Simulation summary

As measured, GeSe (Pnma) has an electron affinity of 4.27 eV (ionisation energy less the band gap). When a (112̄0)-oriented surface of rhombohedral GeSe (15.7 Å slab) is calculated with PBE, the E_vac − E_CBM is 4.02 eV.
Experimentally, BN (cubic, F-43m) has an electron affinity of -0.3 eV. When a 2D form of r-BN (R3m) (3-layer stack) is calculated with LDA (remark: doubtful), the E_vac − E_CBM is 1.87 eV.
We ran revPBE+D3(BJ) on a (0 0 1)-oriented surface of diamond-cubic Ge (Fd3̄m) (d_slab = 4.3 Å, hydrogen termination) and found that its E_vac − E_CBM is 3.01 eV.
When a (1 1 0)-oriented surface of rock-salt RbH (16.8 Å slab) is calculated with PBEsol, the E_vac − E_CBM is 0.86 eV.
When a (0 1 0)-oriented surface of ordered In₀.₅Ga₀.₂₅Al₀.₂₅P (Cm) (6.0 Å slab) is calculated with PBEsol, the E_vac − E_CBM is 4.50 eV.
Experiment gives Sb2Se3 (Pnma) an electron affinity of 4.15 eV. We ran r2SCAN+D3(BJ) on a sheet of Sb2Se3 (Pnma) (2 layers) and found that its E_vac − E_CBM is 4.15 eV.
When the (11-20) surface of GaAlP2 (R3m) (5.8 Å film) is calculated with RPBE, the E_vac − E_CBM is 4.84 eV.
We ran PBE+D3(BJ) on a 2D form of ordered Hf₀.₅Ti₀.₅SSe (Pm) (1 layer thick) and found that its E_vac − E_CBM is 5.45 eV.